First-principles data

Al1 C2 Cl1 Nb2 Sc2 in P6_3/mmc was studied in PBEsol, where its incompressibility equals 139 GPa.
Ni9 Pd4 Si1 Te25 in P3 was studied in r2SCAN, where its incompressibility equals 43 GPa.
O4 P1 Tl1 in Pnma was studied in HSE06, where its calculated E_gap equals 2.85 eV.
Within r2SCAN, the Y-Ir compound Y3Ir in Pnma is found to have a calculated E_gap of 0.00 eV. Measurements on it find a band gap of 0 eV (metallic, no gap).
terbium scandium iron silicide (TbScFe2Si4) in P2_1/m was studied in r2SCAN, where its mean atomic volume equals 15.5 Å³ per atom.
Within r2SCAN+rVV10, CuBTe2 in I-42d is found to have a mean atomic volume of 21.4 Å³ per atom.
C2 La2 N1 in C2/m was studied in r2SCAN, where its formation enthalpy equals -0.76 eV atom⁻¹.
BaSrRh4As4 in Cmmm was studied in r2SCAN, where its shear modulus equals 35 GPa and its elastic modulus equals 92 GPa.
Within r2SCAN, tantalum chromium carbide (Ta5Cr2C5) in I4/mmm is found to have a mean atomic volume of 11.5 Å³ per atom.
Within r2SCAN+U, silver chromium oxide (AgCrO4) in Cmcm (element: O) is found to have a surface oxygen vacancy formation energy of 0.56 eV.
Within r2SCAN, Gd16 Mn1 O40 Si7 in P1 is found to have a formation enthalpy of -3.50 eV atom⁻¹.
Within r2SCAN+rVV10, potassium nickel silicide (KNi3Si6) in P-3m1 is found to have a shear modulus of 52 GPa and an elastic modulus of 130 GPa.
Within HSE06, BaSi4O9 in C2/m is found to have a calculated E_gap of 6.66 eV.
Within r2SCAN, the (321) surface plane of iron cobalt silicide (Fe3Co4Si) in Im-3m is found to have a γ_surf of 2.77 J m⁻².
Within PBEsol, barium copper silicide (Ba3Cu4Si2) in Cmmm (compare: mixture) is found to have a volume V from the PBE functional revised for solids (PBEsol) of 23.98 Å³ per atom and an energy of formation ΔEf (GGA-PBEsol) of -0.128 eV atom⁻¹.
The (100) surface plane of copper magnesium aluminum oxide (CuMg14AlO16) in Pmmm was studied in r2SCAN (remark: may be polar), where its γ_surf equals 1.03 J m⁻².
H3 Na1 O4 Si1 in P6_3 was studied in r2SCAN+rVV10, where its crystallographic density Dx equals 2.29 g/cm^3, its energy above the lowest-energy combination of other phases equals -3 meV per atom and its cohesion energy equals 4.63 eV atom⁻¹.
LaMg2TaO6 in P42/n was studied in r2SCAN, where its net spin moment equals 0.00 μB per atom.
Within DD-r2SCANH with spin-orbit coupling, N2 Si1 Zn1 in I-42d is found to have a DD-r²SCANH Eg(min. direct) − Eg(fundamental) of 0.18 eV.
Within r2SCAN, Ca1 Na1 Nb1 O6 Zr1 in P2_1 (elements: metals) is found to have a minimum swap energy ΔE_swap over pairs of unlike atoms of 0.25 eV.
Within HSE06+D3, CdAl2S4 in Pnma is found to have a formation enthalpy of -1.08 eV atom⁻¹.
Ta2ReAu in P4/mmm was studied in r2SCAN, where its net spin moment equals 0.00 μB per atom.
Within the study of a defect (r2SCAN, against HSE06's band edges, with one trapped carrier's self-interaction removed), a Na substitutional on Ca (Na_Ca) in Ag1 Ca1 O4 Rb1 Sn1 in P2_1/m is found to have a formation energy of the defect with the Fermi level at mid-gap, under growth conditions that favour it of 0.29 eV.
Within r2SCAN, O5 P1 Ta1 in Pnma is found to have an incompressibility of 73 GPa.